DFT results

| formula | space group | system | experiment | method | remark | result |
|---|---|---|---|---|---|---|
| CuSn2GaO4 | C2/m | - | - | HSE12s | - | theoretical smallest valence-to-conduction band gap at the same k-point 2.409 eV; harmonic mean of the directional hole effective masses 0.944 m0; Hill shear modulus 44.35 GPa; polycrystalline Young's modulus (Hill) 109.1 GPa; νH 0.230; longitudinal sound speed in the polycrystalline material 4.455 km/s |
| CsSiS3 | P-1, no. 2 | under uniaxial strain of +0.75% in the [100] direction | - | r2SCAN0 | - | theoretical smallest valence-to-conduction band gap at the same k-point 4.443 eV |
| lithium aluminum disulfide | P-4m2, no. 115 | - | - | HSE06 | - | theoretical smallest valence-to-conduction band gap at the same k-point 4.404 eV |
| kesterite MgCu2SnSe4 | - | - | - | HSE06 | - | theoretical smallest valence-to-conduction band gap at the same k-point 0.982 eV |
| CdZn5O6 | C222, no. 21 | - | - | r²SCAN | - | theoretical smallest valence-to-conduction band gap at the same k-point 0.831 eV |
| Ti2Pt2GeSi | P-4m2, no. 115 | biaxially strained by -1.2% in the (001) plane | - | r²SCAN | - | theoretical smallest valence-to-conduction band gap at the same k-point 1.045 eV |
| Ti3Se2S4 | C2/m, no. 12 | at 2 gigapascals | - | HISS | doubtful | theoretical smallest valence-to-conduction band gap at the same k-point 1.212 eV |
| GaBNAs | P-6m2, no. 187 | biaxially strained by +1% in the (0001) plane | - | evGW@r2SCAN | - | theoretical smallest valence-to-conduction band gap at the same k-point 0.617 eV |
| LiTaO3 | Pm-3m | - | LiTaO3 (R3c): smallest direct gap = 4.9 eV (298 K) | PBEsol0 | - | theoretical smallest valence-to-conduction band gap at the same k-point 5.234 eV |
| half-Heusler TiPtGe | F-43m, no. 216 | at 10 gigapascals | - | HSE06 | - | theoretical smallest valence-to-conduction band gap at the same k-point 2.729 eV |
| BeCd2Te3 | P3m1 | - | - | evGW0@r2SCAN | - | theoretical smallest valence-to-conduction band gap at the same k-point 2.166 eV |
| GaAl4N5 | R3m, no. 160 | - | - | HSE06 | - | theoretical smallest valence-to-conduction band gap at the same k-point 4.552 eV |
| hexagonal magnesium boron nitride | - | biaxially strained by -1.5% in the (0001) plane | - | r2SCANh | - | theoretical smallest valence-to-conduction band gap at the same k-point 2.695 eV; E_strained − E_unstrained 4.167 meV atom⁻¹; direction-averaged in-plane stress σip (positive for tension) -3.720 GPa |
| BaPO3 | Fm-3m, no. 225 | - | - | QSGW | - | theoretical smallest valence-to-conduction band gap at the same k-point 3.739 eV |
| rucklidgeite (PbBi2Te4) | - | - | - | r2SCAN+rVV10 | - | theoretical smallest valence-to-conduction band gap at the same k-point 0.833 eV |
| Rb2SBr4 | I4/mmm | - | - | DD-PBE0 | - | theoretical smallest valence-to-conduction band gap at the same k-point 4.510 eV |
| MgZn3S4 | C2/m | on the lattice of MgCd3S4 | Zn0.75Mg0.25S (alloy, P63mc): band gap = 3.95 eV (film, 300 K, optical transmission) | LC-ωPBE | - | theoretical smallest valence-to-conduction band gap at the same k-point 7.086 eV |
| MgZn3Se2STe | Cm, no. 8 | - | - | HSE06 | - | theoretical smallest valence-to-conduction band gap at the same k-point 2.206 eV |
| barium carbonate | Imm2, no. 44 | - | - | PBEsol | - | theoretical smallest valence-to-conduction band gap at the same k-point 4.339 eV |
| monoclinic Cu2GeS3 | Cc | -0.75% biaxial strain in the (001) plane | unstrained Cu2GeS3 (Cc): band gap = 1.59 eV (exciton photoluminescence) | r²SCAN | - | theoretical smallest valence-to-conduction band gap at the same k-point 0.464 eV |
| MoSnPtS6 | Cm, no. 8 | - | - | HISS | doubtful | theoretical smallest valence-to-conduction band gap at the same k-point 0.586 eV |
| SrCaYAgSe4 | P2/m, no. 10 | biaxially strained by +0.8% in the (001) plane | - | HSE06 | - | theoretical smallest valence-to-conduction band gap at the same k-point 2.276 eV |
| MgS | R3m | on the lattice of MgSe | - | r²SCAN | - | theoretical smallest valence-to-conduction band gap at the same k-point 3.427 eV |
| Al4PAs2Sb | P-4m2, no. 115 | - | - | HSE06 | - | theoretical smallest valence-to-conduction band gap at the same k-point 1.673 eV |